DFT results

Crystal  Symmetry  System  measured  Functional  Remark  Result
Ni2CoSi  Fm-3m  -  -  DFT (PBEsol)  doubtful: the cell is unstable against strain in DFT  elastic constant C11 183.2 GPa; elastic constant C12 249.8 GPa; elastic constant C44 125.1 GPa
white tin (Sn)  -  -1% (001) biaxial strain  -  GFN1-xTB (tight binding)  -  energy relative to the unstrained cell 3.784 meV/atom; mean in-plane stress, positive in tension -2.798 GPa
Mo2TaN3  P-3m1  at 6 GPa  -  DFT (PBEsol)  -  volume 10.0 Å³ per atom
InAgSSe  I2_12_12_1  -  -  MACE-MPA-0 (machine-learned potential)  -  formation energy -0.44 eV per atom
zinc-blende ZnO  -  +3% (111) biaxial strain  unstrained ZnO (P63mc): volume = 11.90 Å³/atom (298 K, diffraction)  PET-OMat-S (machine-learned potential)  -  volume 12.9 Å³ per atom
ZnMg2PAs  P3m1  -  -  DFT (LDA)  -  bulk modulus 70 GPa
LuGaO3  R3  at the lattice parameters of GaScO3  -  DFT (PBEsol)  -  shear modulus (Hill average) 74.37 GPa; Young's modulus (Hill average) 199.4 GPa; elastic constant C11 375.2 GPa; elastic constant C12 183.2 GPa; elastic constant C13 130.2 GPa; elastic constant C33 275.5 GPa
ordered Mg0.25Zn0.75S  P3m1  -  -  DFT (PBEsol)  -  formation energy -0.95 eV per atom